Simulation summary

Calculations on a neutral Si monovacancy (VSi) (3-fold site) in Sc3Cu4Si4 (No. 12) (33-atom cell, from the pure elements) with HSE06 (remark: doubtful: it includes the strain energy of another functional's geometry) yield an E_form of 3.0 eV.
With r2SCAN, we obtain for a LiBaP(11-20) slab (No. 187) (13.1 Å film) an ionization potential of 2.8 eV.
Calculations on Zn on the Ag site (ZnAg) in AgHg2AlS4 (No. 121) (1 in 5) with PBEsol yield a calculated largest eigenvalue gap in the neighborhood of the Fermi level of 0.457 eV and a calculated highest occupied to lowest unoccupied eigenvalue gap of 0.000 eV.
Calculations on BaAgSi (Immm) with LDA yield a near-Fermi-level density of states (DOS, window half-width ≈ 0.4 eV) of 0.628 states/eV per atom.
With HSE06, we obtain for a neutral Te self-interstitial (Te_i) in Ge7S2SeTe4 (No. 8) (42-atom cell, from the pure elements) (remark: doubtful: it includes the strain energy of another functional's geometry) an E_form of 2.7 eV.
With HSE06, we obtain for W on the In site (WIn) in thortveitite-type indium digermanate (1 in 6) (remark: doubtful: the cell isn't fully relaxed) a substitution energy E_sub of 1.9 eV.
Calculations on W on the Mg site (W_Mg) (site 1 of 2) in Mg3V2O8 (magnesium orthovanadate) (No. 64) (1 in 6) with v2-sregTM yield a net μ_spin per cell of 4.003 μ_B.
With evGW@r2SCAN, we obtain for orthorhombic CuGeO3 (Pmma) (remark: not the ground state) a calculated largest eigenvalue gap in the neighborhood of the Fermi level of 4.361 eV and a calculated highest occupied to lowest unoccupied eigenvalue gap of 4.361 eV. Experimentally, it has a band gap of 3.5 eV (orthorhombic chain germanate, optical absorption).
Calculations on a neutral Ti monovacancy (VTi) in TiNiSi (No. 189) (27-atom cell) with r2SCAN yield a mean outward relaxation of the nearest neighbours around the defect of -0.032 Å and a greatest distance moved by any host atom of 0.328 Å.
Calculations on In2Al2N3As (No. 6) with r2SCAN+D3(BJ)-ATM yield a near-Fermi-level density of states (DOS, window half-width ≈ 0.4 eV) of 0.093 states/eV per atom.
Calculations on an isolated sheet of ZrSnPtS6 (No. 8) (2 layers) with r2SCAN+rVV10 yield a ⟨dNN⟩ of 2.460 Å, a z_max − z_min of the atomic positions of 8.908 Å and a mean spacing of neighbouring layers of 5.866 Å.
With PBEsol, we obtain for Sc5MoN6 (No. 12) a near-Fermi-level density of states (DOS, window half-width ≈ 0.4 eV) of 0.358 states/eV per atom.
Calculations on a Ti2V2Ir(1 0 1) slab (No. 139) (11.9 Å film) with PET-OMAD-S (machine-learned potential) yield a γ_surf of 2.6 J m⁻².
Calculations on the (10-10) surface of ScAgSe2 (P-3m1) (6.7 Å film) with r2SCAN yield a CBM depth below vacuum of 4.1 eV.
With PBEsol, we obtain for a neutral Ni monovacancy (v_Ni) in SrVNiAs2 (No. 119) (25-atom cell, from the pure elements) an E_form of 1.3 eV.
Calculations on a substitutional Ta atom (TaAg) (site 2 of 2) in 4H-metallic silver (No. 194) (1 in 36) with r2SCAN yield a near-Fermi-level density of states (DOS, window half-width ≈ 0.4 eV) of 0.340 states/eV per atom.
With HSE06, we obtain for an YSeO3F(0 1 0) slab (No. 11) (7.0 Å film) a CBM depth below vacuum of 1.8 eV.
With r2SCAN+D3(BJ), we obtain for Bi2Sb4Se3Te6 (No. 156) a lattice parameter along the a axis of 4.237 Å and a unit-cell parameter c of 30.36 Å.
With PBEsol+DMFT, we obtain for MnFeB3 (No. 63) a largest lasting magnetic moment of any d shell in the paramagnetic regime of 1.454 μ_B and a largest instantaneous d-shell moment m_inst of 2.296 μ_B.
Calculations on Lu substituting for Mg in antifluorite Mg2Ge (Fm-3m) (1 in 32) with r2SCAN yield a substitution energy E_sub of -0.1 eV.
With r2SCAN, we obtain for Ta on the Y site (TaY) (next to 12 Cu, 1 Ga and 3 Y) in Y3Cu8Ga (No. 8) (1 in 9) a near-Fermi-level density of states (DOS, window half-width ≈ 0.4 eV) of 0.538 states/eV per atom.
Calculations on Nb3SiN (No. 63) with r2SCAN yield a near-Fermi-level density of states (DOS, window half-width ≈ 0.2 eV) of 0.394 states/eV per atom.
With PBEsol, we obtain for the (0 0 1) facet of FeAl (iron monoaluminide) (No. 74) (8.2 Å film) an electron work function of 4.4 eV.
Calculations on Y2CS (No. 194) with PBEsol yield an elastic constant C44 of 75.84 GPa, a Poisson's ratio νH in the Hill approximation of 0.222, a polycrystalline longitudinal sound velocity of 6.579 km/s, a polycrystalline transverse sound velocity of 3.935 km/s and a θD from the mean sound velocity of 489.3 K.
Calculations on a HfPtPd2(1 0 0) slab (No. 139) (9.9 Å film) with rev-vdW-DF2 (remark: doubtful: it includes the strain energy of another functional's geometry) yield a γ_surf of 2.3 J m⁻².
With PBEsol, we obtain for a SrMgAl4(10-10) slab (No. 191) (12.0 Å film) a γ_surf of 1.1 J m⁻².
Calculations on a neutral In monovacancy (VIn) (site 6 of 6) in In6P3As2Sb (No. 1) (36-atom cell, from the pure elements) with r2SCAN+D4 yield an E_form of 3.0 eV.
Calculations on a KLiS(11-20) slab (No. 194) (6.2 Å film) with LDA yield an ionization potential of 4.4 eV.
Calculations on MgScIr4Ga2 (No. 123) with PBEsol yield a compression modulus of 212 GPa.
Calculations on an isolated sheet of SbGaSe2Te (No. 6) (2 layers) with HSE06+D3 yield a calculated direct band gap of 0.902 eV.
Calculations on a BaZn2AlSn(1 0 0) slab (No. 107) (9.2 Å film) with rMS-RPBEl yield an electron work function of 3.3 eV.
Calculations on a TaSi2C3(1 1 0) slab (No. 36) (14.7 Å film) with WC yield a near-Fermi-level density of states (DOS, window half-width ≈ 0.2 eV) of 0.332 states/eV per atom.